Within DFT (PBEsol), stannite copper cadmium tin selenide (-3.6% biaxial strain in (100), no Poisson relaxation) is found to have a lowest zone-centre optic mode frequency (negative when imaginary) of 20.87 cm⁻¹. Within r2SCAN+D3(BJ), TaPt$_{2}$SSe$_{5}$ (#156) (+1.6% biaxial strain in (0001), no Poisson relaxation) is found to have a nearest-neighbor distance averaged over all atoms of 2.527 angstrom, a minimum first-shell distance around Se of 2.494 angstrom and a longest Se–neighbour distance in the first coordination sphere of 2.630 angstrom. Within HSE06+D3(BJ), BiSeI (bismuth selenoiodide) (#12) (in the unit cell of BiSI) (remark: without LO-TO splitting) is found to have a maximum zone-center phonon frequency (no LO-TO splitting) of 201 cm⁻¹. Experiment gives BiSeI (Pnma) a highest zone-centre phonon of 181 cm⁻¹ (film, Raman). Within HSE12s, SrBi2ZrO6 (R3) is found to have a theoretical band gap E$_{g}$ of 4.3 eV. Within B1WC, β-aluminum titanate (under uniaxial strain of -1.2% in the [010] direction) is found to have a theoretical band gap E$_{g}$ of 4.5 eV. Within DFT (PBEsol), In3Al2AsSb4 (R3m) (-1.5% biaxial strain in the (0001) plane, other dimensions held) (remark: without LO-TO splitting) is found to have a maximum zone-center phonon frequency (no LO-TO splitting) of 354 cm⁻¹. Ba$_{2}$CuO$_{3}$ (#71) (under uniaxial strain of +0.5% in the [001] direction) was studied in PET-MAD-S 1.6 (machine-learned potential), where its lowest zone-centre optic mode frequency (negative when imaginary) equals 92.71 cm⁻¹. Within HSE06 hybrid DFT, YBiO4 (C2/c) is found to have a V/N of 13 Å³/atom. VTa$_{3}$ (#123) was studied in r2SCAN meta-GGA, where its D(E) averaged from about 0.2 eV below to about 0.2 eV above E$_{F}$ equals 1.498 states/eV per atom, its mean Fermi velocity ⟨v$_{F}$⟩ equals 4.460 10⁵ m/s, its direction-averaged Drude plasma frequency equals 8.167 eV, its in-plane Drude plasma frequency equals 8.135 eV, its Drude plasma energy ħω_p along the c axis equals 8.230 eV and its bulk resistivity × MFP, directional mean equals 4.265 10⁻¹⁶ Ω m². HfV$_{2}$O (#65) was studied in DFT (PBEsol), where its V/N equals 13 Å³/atom. TiZrTaSe6 (P3m1) (+0.75% biaxial strain in the (0001) plane) was studied in DFT-LDA, where its V/N equals 21 Å³/atom. HgHf$_{2}$Ti (#123) was studied in HISS, where its lowest zone-centre optic mode frequency (negative when imaginary) equals 74.23 cm⁻¹. Within DFT-LDA, TaCo$_{2}$Al (#123) is found to have a D(E) averaged from about 0.2 eV below to about 0.2 eV above E$_{F}$ of 0.726 states/eV per atom and a mean Fermi velocity ⟨v$_{F}$⟩ of 3.697 10⁵ m/s. Within r2SCAN meta-GGA, NaCaAs (#216) is found to have a formation energy per atom of -1.1 eV atom⁻¹. Within PET-OMAD-S (machine-learned potential), Rb$_{2}$LiIrI$_{6}$ (#164) (pressurized to 1 GPa) (remark: without LO-TO splitting) is found to have a maximum zone-center phonon frequency (no LO-TO splitting) of 258 cm⁻¹. Within PET-MAD-S 1.6 (machine-learned potential), BeZn3STe3 (R3m) is found to have a lowest zone-centre optic mode frequency (negative when imaginary) of 66.20 cm⁻¹. Within r2SCAN meta-GGA, Sc$_{2}$Ag$_{3}$ (#139) (remark: without LO-TO splitting) is found to have a maximum zone-center phonon frequency (no LO-TO splitting) of 223 cm⁻¹. ordered TiSi$_{0.5}$Ge$_{0.5}$ (#65) was studied in DFT-LDA, where its formation energy per atom equals -0.6 eV atom⁻¹. Within DFT (PBEsol), HfCoP (#189) (in the unit cell of NbCoP) is found to have a theoretical band gap E$_{g}$ of 0.0 eV. Within HSE06 hybrid DFT, Y2Zn2Te (P-6m2) is found to have a lowest zone-centre optic mode frequency (negative when imaginary) of 91.98 cm⁻¹. MgZrZn (#129) was studied in r2SCAN meta-GGA, where its V/N equals 20 Å³/atom. Within r2SCAN meta-GGA, SrPbF$_{6}$ (strontium hexafluoroplumbate) (#149) (remark: doubtful: two programs disagree under PBEsol) is found to have a cell parameter a of 5.518 angstrom. Within HSE06 hybrid DFT, In4AlAs4Sb (R3m) is found to have a formation energy per atom of -0.4 eV atom⁻¹. LaZnN (P42/mmc) was studied in DFT (PBEsol), where its bulk modulus equals 101 GPa. Mg2AgInS4 (I-42m) was studied in r2SCAN+D4, where its static dielectric constant equals 7. B$_{3}$As$_{2}$N (#36) was studied in r2SCAN meta-GGA, where its hole effective mass (harmonic mean over directions) equals 0.432 m₀, its highest Γ-point phonon frequency of the simulation cell equals 910.2 cm⁻¹ and its excess enthalpy over a mechanical mixture of P63mc BN and P63mc BAs equals 364.6 meV per atom. Cu$_{2}$ZrS$_{3}$ (#12) was studied in r2SCAN meta-GGA, where its formation energy per atom equals -1.1 eV atom⁻¹. CdHgS2 (R3m) (at 3 GPa) was studied in HSE06 hybrid DFT, where its lowest zone-centre optic mode frequency (negative when imaginary) equals 21.81 cm⁻¹. CsSrCO$_{3}$F (#187) was studied in r2SCAN+D3(BJ)-ATM, where its static dielectric constant equals 6. Within DFT (PBEsol), TiSn$_{3}$C$_{4}$ (#156) is found to have a formation energy per atom of 0.6 eV atom⁻¹. Within DFT (PBEsol), NbPdGe (#107) is found to have an elastic stiffness coefficient c$_{13}$ of 156.6 GPa, an elastic stiffness coefficient c$_{33}$ of 231.0 GPa, an elastic stiffness coefficient c$_{44}$ of 68.37 GPa, a direction-averaged Drude plasma frequency of 4.338 eV, an in-plane Drude plasma frequency of 4.849 eV and a Drude plasma energy ħω_p along the c axis of 3.070 eV. Within MACE-MPA-0 (machine-learned potential), Pb$_{3}$Sn$_{3}$SeS$_{5}$ (#8) ((100) in-plane biaxial strain of -1.5%) is found to have an E(ε) − E(0) of 1.506 meV per atom and an average of the two in-plane principal stresses (tension taken as positive) of -0.597 GPa.